Calculated properties

Au3SnTa12 (Fm-3, no. 202) by SG4 -> ΔEf -0.1 eV/atom
anticotunnite lithium oxide, Pd-on-Li substitution (Pd_Li) (3-fold site), 12.5% Pd-doped by AM05 -> calculated largest eigenvalue gap in the neighborhood of the Fermi level 0.480 eV, calculated HOMO-LUMO gap 0.480 eV; vs experimental value: undoped Li2O (Fm-3m): band gap = 8.0 eV